Computed values

crystal; space group; system; method; remark; computed Eg (direct) [eV]; observed
rock-salt magnesium sulfide; -; +1.5% biaxial strain in the (001) plane; GW (G₀W₀@PBE); -; 4.838; -
SnSi3C4; P-43m; -; r2SCAN; -; 2.089; -
WTeSe; -; sheet; HSE06; -; 1.946; -
BaAlGeH; P3m1; on the lattice of SrAlGeH; r2SCAN; -; 1.572; -
Ga6Al2TeSe7; P3m1; -0.5% biaxial strain in the (10-10) plane; HSE06@PBE; -; 1.299; -
strontium titanate (SrTiO3); Amm2; +1.5% uniaxial strain along [001]; r2SCAN; -; 2.727; unstrained SrTiO3 (perovskite, Pm-3m): smallest direct gap 3.75 eV (ellipsometry)
GeSi2; C2/c; -2.4% biaxial strain in the (001) plane; GFN1-xTB (tight binding); -; 0.534; -
CIPSe (CuInP2Se6); P-31c; +1.5% biaxial strain in the (0001) plane; r2SCAN0; doubtful: the step to a band edge, which was taken from another method's bands, may not hold here; 2.033; -
B1 sodium bromide; -; at 6 GPa; PBE0@PBE; -; 6.765; NaBr (NaCl structure, Fm-3m) at ambient pressure: band gap 7.5 eV
TlCu2TaS4; Ama2; -2.4% biaxial strain in the (001) plane; PBEsol; -; 1.380; -
PbSnTe2; R-3m; -; LDA; -; 0.192; -
zinc-blende boron phosphide; F-43m; +2.4% biaxial strain in the (110) plane, other dimensions held; PBE0; -; 4.587; BP (F-43m): smallest direct gap 4.25 eV (film, photo- and electroreflectance)